[GGA-PBEsol] PdPt2Fe3 (Imma, no. 74), FM: net magnetization = 1.61 Bohr magnetons per atom
[rVV10] Ni2CdBr6 (P-31m, no. 162): net magnetization = 0.44 Bohr magnetons per atom
[HSE] Ag14RhCo (Cmmm, no. 65): net magnetization = 0.13 Bohr magnetons per atom
[r2SCAN+rVV10] NiCoPt10 (P2/m, no. 10) (remark: not the ground state): net magnetization = 0.45 Bohr magnetons per atom
[AM05] Hf2Mn2CSi2 (I4/mmm, no. 139), antiferromagnetic order between adjacent (001) planes: net magnetization = 0.00 Bohr magnetons per atom
[OFR2] quaternary Heusler GaCoFeMn, +1.5% biaxial strain in (001), no Poisson relaxation: net magnetization = 1.35 Bohr magnetons per atom [experiment: unstrained GaCoFeMn (F-43m): saturation moment per atom 0.8 μB (5 K, SQUID magnetometry)]
[LDA] Ti2Si2O7 (C2/m, no. 12), +1.5% uniaxial strain parallel to [010]: net magnetization = 0.16 Bohr magnetons per atom
[PBEsol+U] europium hydride chloride (EuHCl) (P4/nmm, no. 129): net magnetization = 2.33 Bohr magnetons per atom
[GGA-PBEsol] UYO4 (P4/mmm, no. 123), +0.8% isotropic strain within the (001) plane: net magnetization = 0.17 Bohr magnetons per atom
[r2SCAN-L] Pu2Au2In (P4/mbm) (remark: not the ground state): net magnetization = 2.16 Bohr magnetons per atom
[rVV10] MnH2 (I4/mmm), at 10 GPa (remark: not the ground state): net magnetization = 0.00 Bohr magnetons per atom
[r²SCAN] nickel tantalate (NiTa2O6) (Cmmm, no. 65) (remark: not the ground state): net magnetization = 0.22 Bohr magnetons per atom